First-principles data

## (20-23)-oriented N2SnTi3 surface (No. 194)
r2SCAN results
specific surface energy: 1.4 J m-2

## Ba2Cl7Tm (No. 14)
r2SCAN+rVV10 results
shear modulus of elasticity: 17 GPa
E-modulus: 43 GPa

## Ba2In (No. 62)
r2SCAN results
lowest antisite pair formation energy: 0.94 eV

## (10-11)-oriented AlNTi2 MAX phase surface
r2SCAN results
specific surface energy: 2.1 J m-2

## (131)-oriented BNiTa surface (No. 63), treated as non-magnetic
r2SCAN results
specific surface energy: 3.0 J m-2

## Pt2Te3 (No. 166)
r2SCAN results
volume: 25 Å^3/atom
lab value: volume 23.54 Å³/atom (diffraction)

## Se2TeZn3 (No. 9)
DD-r2SCANH with spin-orbit coupling results
DD-r²SCANH direct–fundamental gap difference E_g,dir − E_g: 0.00 eV

## Sc5Sn3 (No. 193)
r2SCAN results
shear modulus of elasticity: 56 GPa
E-modulus: 136 GPa